Calculated properties

tetragonal ZnBaGeSi2 [I-4m2] by rev-vdW-DF2 → V/N 22.0 A^3/atom
cubic NiHg [Pm-3m], (001) plane strained biaxially by -2.25% by PBEsol → V/N 14.7 A^3/atom [lab value: unstrained NiHg (P4/mmm): volume = 13.99 Å³/atom (diffraction)]
trigonal ordered Rb0.5Li0.5AgTe [P-3m1] by HSE06 → V/N 28.3 A^3/atom
monoclinic Sn2ReZrS8 [C2/m] by HSE06 → V/N 23.2 A^3/atom
2H-NiBaO3 [P63/mmc] by r2SCAN → V/N 13.2 A^3/atom [lab value: volume = 13.20 Å³/atom (diffraction)]
tetragonal MoSrO4 by r²SCAN+D3(BJ)-ATM → V/N 14.5 A^3/atom [lab value: volume = 14.71 Å³/atom (diffraction)]
Ti4BO [P2/m] by r2SCAN → V/N 13.1 A^3/atom
SiSn [P3m1] by PBEsol → V/N 26.9 A^3/atom